According to mTASK, Sc4RuCo in P4/mmm, #123 has a net magnetization of 0.2 Bohr magnetons per atom.
According to PBEsol, Fe6CoNi in P-6m2 has a net magnetization of 0.1 Bohr magnetons per atom.
At the LDA level, PuCo3 in R-3m, #166 (+0.5% equibiaxial strain in (0001)) (remark: doubtful) shows a net magnetization of 0.4 Bohr magnetons per atom.
At the PBEsol level, LaPdMnGe2 in I-4m2, #119 (magnetic moments in a 120° spiral) shows a net magnetization of 0.0 Bohr magnetons per atom.
According to PBEsol, Ta2Fe3Ni4 in C2/m, #12 has a net magnetization of 0.7 Bohr magnetons per atom.
At the LDA (VWN) level, ZrMnPt2 in P4/mmm, #123 shows a net magnetization of 0.7 Bohr magnetons per atom.
According to PBEsol, CuAl2-type iron digermanide has a net magnetization of 0.4 Bohr magnetons per atom.
According to rVV10, FeCo4Pd in P6/mmm, #191 has a net magnetization of 1.6 Bohr magnetons per atom.
Experimentally, MnNiSi (orthorhombic Co2P type, Pnma) at ambient pressure has a saturation moment per atom of 0.837 μB (powder, Faraday method). At the PBEsol level, hexagonal MnNiSi (under 1.5 GPa pressure) shows a net magnetization of 0.8 Bohr magnetons per atom.
At the r2SCAN level, Mn5Ga2Ge in I-4m2, #119 (remark: not the ground state) shows a net magnetization of 0.0 Bohr magnetons per atom.
Experimentally, GdNi4In (F-43m) has a saturation moment per atom of 1.15 μB (powder, 2 K, SQUID magnetometry). At the HSE06 level, GdNi4In in F-43m, #216 (remark: doubtful) shows a net magnetization of 0.9 Bohr magnetons per atom.
At the PBEsol+SOC level, Mn2Ge in P6_3/mmc, #194 (antiferromagnetic order between adjacent (11-20) planes) shows a net magnetization of 0.0 Bohr magnetons per atom.
At the HLE17 level, CaCo7O12 in Im-3, #204 (remark: not the ground state) shows a net magnetization of 0.6 Bohr magnetons per atom.
At the LDA level, VFeCoAg in Pmmm (remark: doubtful) shows a net magnetization of 0.2 Bohr magnetons per atom.
At the HSE12s level, Fe3RhSi4 in R3, #146 shows a net magnetization of 0.9 Bohr magnetons per atom.
According to PBEsol, V4Fe5Ge in P4/mmm, #123 has a net magnetization of 0.3 Bohr magnetons per atom.